Computed values

MoOCl2 [C2/m, monoclinic]; r²SCANh; lattice parameter a: 13.495 angstrom; unit cell dimension b: 3.762 angstrom; cell parameter along the c axis: 6.593 angstrom; beta: 105.12 degrees [measured: a = 12.721, b = 3.755, c = 6.524 Å (monoclinic NbOCl2-type layered, on the paper's own axes)]
cerussite (PbCO3) [Pnma]; r²SCAN+D3; lattice parameter a: 6.035 angstrom; unit cell dimension b: 5.183 angstrom; cell parameter along the c axis: 8.530 angstrom [measured: a = 6.141, b = 5.179, c = 8.492 Å (diffraction, on the paper's own axes)]
Ta4AlC3 MAX phase; SCAN; lattice parameter a: 3.072 angstrom; cell parameter along the c axis: 24.538 angstrom [measured: a = 3.112, c = 24.111 Å (293 K, diffraction)]
C15 HfV2; revPBE; lattice parameter a: 7.365 angstrom [measured: a = 7.37 Å (C15 (MgCu2 type), X-ray diffraction)]